Calculated properties

HSE06 predicts that sodium lanthanum oxide (Na₃LaO₃) [R3̄] has a calculated direct band gap of 4.41 eV, a crystallographic density Dx of 3.88 g/cm^3 and an energy relative to competing phases of 55 meV per atom.
HSE06 predicts that SnO [Pca21] has a calculated electronic band gap of 2.26 eV. Experiment gives SnO (P4/nmm) a band gap of 0.7 eV.
HSE06 with spin-orbit coupling predicts that Ga5As3Te3 [Pmm2] has a fraction of the CBM spin texture along a single axis (HSE06) of 93 %, a HSE06 spin splitting at the conduction band minimum of 35 meV, a HSE06+SOC band gap of 0.23 eV, a HSE06 share of the spin texture along one axis near the VBM of 88 %, a HSE06 spin splitting at the valence band maximum of 55 meV and a linear-in-k spin-splitting parameter of the valence band edge from HSE06 of 1.73 eV Å.
HSE06 gives scheelite-type SrMoO₄ [I4₁/a] a static relative permittivity of 9.6. Measurements on SrMoO4 (I41/a) find a static permittivity of 9.49 (ceramic, microwave frequency).
r2SCAN+rVV10, harmonic predicts that InTeS [P2₁/c] has a lowest optical phonon frequency ω_opt(Γ) in r2SCAN (< 0 if imaginary) of -15 cm^-1, a highest zone-centre mode frequency from r²SCAN, neglecting LO–TO splitting of 322 cm^-1, a lowest r2SCAN phonon frequency at zone-boundary points q = G/2 (negative if imaginary) of -21 cm^-1, a frequency of the most unstable phonon mode from r2SCAN (negative, or 0 if all modes are stable) of -21 cm^-1 and a highest frequency in the r²SCAN phonon dispersion of 326 cm^-1.
HSE06 gives SrLaMnNbO₆ [Pc] a calculated direct band gap of 3.32 eV and a calculated fundamental gap including spin–orbit effects of 3.29 eV.
HSE06 gives CsYHgSe3 [Cmcm] a calculated direct band gap of 2.36 eV and a calculated fundamental gap including spin–orbit effects of 2.26 eV. In the lab, it shows a band gap of 2.54 eV (single crystal, (001) face, single-crystal optical absorption).
r²SCAN predicts that lithium indium tungsten oxide (LiInW₂O₈) [C2/c] has a mean atomic volume of 11.5 Å³ per atom. Experiment gives it a volume of 11.47 Å³/atom (293 K, diffraction).
DD-RSH-CAM with spin-orbit coupling gives copper scandium selenide (Cu₃ScSe₃) [R3̄] a calculated electronic band gap of 1.92 eV.
r2SCAN+rVV10 gives tin telluride (SnTe₅) [C2] a bulk modulus B of 39 GPa.
PBEsol predicts that chalcopyrite CdSiAs₂ [I4̄2d] (temperature: 300) has a lattice thermal conductivity along the most conductive direction at room temperature from the Boltzmann transport equation with PBEsol of 6.69 W/m·K, an orientation-averaged κph at room temperature with all elements monoisotopic, from PBEsol Boltzmann transport of 6.51 W/m·K, a relative contribution of four-phonon processes to the scattering of heat-carrying modes at room temperature, from the Boltzmann transport equation with the PBEsol functional of 16.8 %, a thermal-conductivity-weighted median phonon mean free path Λ50 at room temperature (Boltzmann transport, PBEsol) of 172.3 nm, a PBEsol lattice thermal conductivity κa at room temperature from the Peierls–Boltzmann equation of 6.69 W/m·K and a lattice thermal conductivity along the b axis at room temperature from the Boltzmann transport equation with PBEsol of 6.69 W/m·K.
r²SCAN gives the (011) surface plane of Ca-Ir-In compound CaIrIn₄ [Pmma] a work function φ of 3.17 eV.
HSE06 predicts that magnesium tin oxide (MgSnO₃) [Pbca] has a calculated direct band gap of 3.18 eV.
r²SCAN predicts that barium strontium oxide (BaSr₂O) [Fd3̄m] has a crystallographic density Dx of 3.14 g/cm^3, an energy relative to competing phases of 141 meV per atom, an energy of cohesion of 3.47 eV/atom and a density of states at the Fermi energy of 0.64 per eV per atom.
r²SCAN gives the (100) surface plane of yttrium cobalt silicide (YCo₉Si₂) [I4₁/amd] a surface energy of 2.06 J/m².
r²SCAN gives the (100) surface plane of LiBa₃Ti₅Ta₃O₂₁ [Cmc2₁] a surface energy of 1.25 J/m².
r2SCAN+U with independent particles and HSE06's gap, where absorption reaches 1 per μm predicts that inverse spinel NiFe₂O₄ [Imma] (gap: HSE06, wavelength: 589, thickness: 500) (remark: by direct transitions alone, 0.56 eV above the indirect gap) has a photon energy at which the absorption coefficient reaches 1 μm⁻¹ of 3.15 eV.
HSE06, with r2SCAN's spin-orbit correction predicts that Rb₂Cd₂Si₂O₇ [P3̄1m] has a calculated band gap energy Eg of the photodiode material of 4.34 eV.
r²SCAN predicts that orthorhombic MnCoSi has a bulk modulus B of 168 GPa.
a calculation of the electrons' pair interaction (RPA screening on LDA's bands) predicts that HfZr4N5 [I4/m] has a Fermi-surface-averaged screened Coulomb interaction μ of 0.21.
HSE06 gives thallium praseodymium oxide (TlPr₃O₆) [Cmc2₁] (remark: 4f levels left out) a calculated direct band gap of 3.18 eV and a calculated fundamental gap including spin–orbit effects of 3.03 eV.
AMSET without the carriers' screening of phonons (r2SCAN's bands fitted to HSE06's, with spin-orbit coupling) gives Sb₂Se₃ [Pnma] a Fröhlich scattering fraction for holes in the impurity-free crystal at 900 K of 89 %, an AMSET p-type PF_best/PF_worst at 900 K and the optimal doping for the best axis of 5.0, a p-type PF_max (AMSET, best axis, 900 K) of 13.1 μW/(cm K²), a p-type conductivity at p = 10¹⁹ cm⁻³ and 900 K (AMSET) of 5 S/cm and a hole mobility at p = 10¹⁹ cm⁻³ and 900 K (AMSET) of 3 cm2/V·s.
r²SCAN predicts that bismuth iron telluride (Bi₂FeTe₄) [Pnma] has a mean atomic volume of 32.0 Å³ per atom.
HSE06 gives KLiBaZnF₆ [F4̄3m] a calculated electronic band gap of 8.29 eV.